Calculated properties

Crystal  Symmetry  System  Method  Remark  Result  measured
Pd2GeS6  C2/m  -  rev-vdW-DF2  -  strong-absorption edge at α = 10 × 10⁴ cm⁻¹ 1.169 eV; reflectance at 589 nm 53.01 %; index of refraction at 589 nm 3.974; Im(ñ) at 589 nm 3.015; index of refraction at 193 nm 2.007; Im(ñ) at 193 nm 1.573  -
Zr7TiSi8  No. 8  -  PET-OMAD-S (machine-learned potential)  -  GH 90.82 GPa; VRH Young's modulus 222.9 GPa; Poisson's ratio (Voigt–Reuss–Hill average) 0.227; aggregate compressional wave velocity VP 6.798 km s⁻¹; transverse elastic wave velocity in the polycrystal 4.038 km s⁻¹; Debye temperature (elastic) 518.0 K  -
Cu2HgSnS4  I-42m  -  r²SCAN  -  V/N 21.3 Å^3/atom  -
MnTe  I4/m  -  r²SCAN  doubtful: the cell is unstable against strain in DFT  GH 13.86 GPa; VRH Young's modulus 37.10 GPa; elastic constant C11 45.80 GPa; elastic constant C12 31.39 GPa; elastic constant C13 26.94 GPa; elastic constant C33 96.25 GPa  MnTe (F-43m): Young's modulus 34 GPa (film, nanoindentation on the)
Na2SrSe2  No. 164  under biaxial strain of -2% in the (11-20) plane  MACE-MPA-0+D3(BJ) (machine-learned potential)  -  strain energy 4.677 meV atom⁻¹; average in-plane stress (σxx + σyy)/2 (tensile > 0) -1.429 GPa  -
Mg2GeO4  Fd-3m  -  TPSS  -  V/N 10.2 Å^3/atom  volume 10.01 Å³/atom (diffraction)
C8H8I4  P21/c  -  HSE06+D3  -  electron effective mass 1.74 mₑ  -
Cu2CdSiS4  Ama2  -  LDA  doubtful: it includes the strain energy of another functional's geometry  ΔEf -0.46 eV per atom  -